GGA-PBE gives BeH2 (P3121) a lowest optical phonon at the zone centre (negative if imaginary) of 236.7 cm⁻¹. PET-OMAD-S (machine-learned potential) gives In8P7As (Fmm2) (+1% biaxial strain in the (001) plane) an energy relative to the unstrained cell of 1.390 meV/atom and a mean in-plane stress, positive in tension of 0.841 GPa. DFT-LDA gives RbSnBr3 (Pm-3m) (at 2 GPa) a calculated band gap of 0.00 eV. Experiment gives Cl6Cs2Sn (Fm-3m) a volume of 30.97 Å³/atom (diffraction). PET-OMAD-S (machine-learned potential) gives vacancy-ordered double perovskite Cl6Cs2Sn a volume of 30.8 Å³/atom. GGA-PBEsol gives PbS2Sn (P4/nmm) (in the SnPbSe2 lattice) (remark: without LO-TO splitting) a highest zone-center phonon of 252 cm-1. r²SCAN predicts that marcasite FeS2 (Pnnm) (-2% biaxial strain in the (001) plane) (remark: doubtful) has an electron effective mass of 0.99 m_e. GGA-PBEsol gives AuCr4InS8 (F-43m) (FM ordering) a lattice constant a of 10.08 Å, a density of 5.033 g/cm³ and a mean distance to the nearest neighbour of 2.381 Å. MACE-MPA-0 (machine-learned potential) predicts that θ-CuGa2 (P4/mmm) ((001) biaxial strain, ε = -1.5%) has a lowest optical phonon at the zone centre (negative if imaginary) of 72.10 cm⁻¹. As measured, unstrained AlAs (F-43m) has a band gap of 2.16 eV. SCAN gives zinc blende AlAs (under uniaxial strain of -2.4% in the [001] direction) a calculated band gap of 1.52 eV. r²SCAN gives HgZn2S3 (P3m1) (+0.5% biaxial strain in the (0001) plane) a lattice constant a of 3.928 Å, a lattice constant c of 19.52 Å, a density of 5.443 g/cm³, a mean distance to the nearest neighbour of 2.380 Å, a shortest distance from S to its first shell of neighbours of 2.320 Å and a longest distance from S to its first shell of neighbours of 2.532 Å. DFT-LDA gives In2MnO6Ti (P-6m2) (under uniaxial strain of -2% in the [11-20] direction) a volume of 11.3 Å³/atom. HSE06@PBE predicts that As2Ge2Te5 (P-3m1) (under uniaxial strain of +0.5% in the [11-20] direction) has a calculated band gap of 0.53 eV. GGA-PBEsol predicts that Zr2TaCo2Si3 (Cmc21) (+0.8% biaxial strain in the (001) plane) has a density of states within about 0.4 eV of the Fermi level of 0.648 states/eV per atom, an energy relative to the unstrained cell of 2.284 meV/atom and a mean in-plane stress, positive in tension of 3.043 GPa. RPBE predicts that an ultrathin sheet of SSeZr (in the SnSSe lattice) has a calculated smallest direct gap of 1.343 eV. r²SCAN gives AlCo2Ti (P4/mmm) a calculated band gap of 0.00 eV. Experiment gives FePd3 (Pm-3m) a band gap of 0 eV (a metal, no gap). WC gives FePd3 (C2/m) a calculated band gap of 0.00 eV. GGA-PBEsol gives K2SnCl6 (Fm-3m) (at 1 GPa) a calculated band gap of 2.23 eV. GGA-PBEsol gives CoCu3 (Pm-3m) (remark: without LO-TO splitting) a highest zone-center phonon of 269 cm-1. CHGNet 0.3.0 (machine-learned potential) gives ordered Mg0.25Cd0.25Zn0.5O (P3m1) (under uniaxial strain of -3% in the [1-100] direction) an energy relative to the unstrained cell of 2.843 meV/atom and a uniaxial stress, positive in tension of -2.097 GPa. Measurements on CInTi2 (MAX phase, P63/mmc) at ambient pressure find a = 3.13, c = 14.06 Å. Measurements on CInTi2 (P63/mmc) at ambient pressure find a density of 6.2 g/cm³ (theoretical density from lattice parameters). GGA-PBEsol predicts that CInTi2 (P63/mmc) (at a pressure of 12 GPa) has a lattice constant a of 3.037 Å, a lattice constant c of 13.65 Å, a density of 6.776 g/cm³, a mean distance to the nearest neighbour of 2.279 Å, a shortest distance from Ti to its first shell of neighbours of 2.071 Å and a longest distance from Ti to its first shell of neighbours of 2.071 Å. SevenNet-l3i5 (machine-learned potential) gives AlBaF2O3P (P-62c) (remark: doubtful: it relaxed to a cell whose proportions differ from the given one's by over 8%) a volume of 14.6 Å³/atom. GGA-PBE gives ordered In0.5Al0.5P0.5As0.5 (R3m) (remark: without LO-TO splitting) a highest zone-center phonon of 370 cm-1. GGA-PBEsol predicts that CrNbS4 (Cmmm) has a longest distance from Cr to its first shell of neighbours of 2.349 Å. GGA-PBE gives ordered Mg0.25Cd0.375Hg0.375Se (P222) a formation energy of -0.61 eV/atom.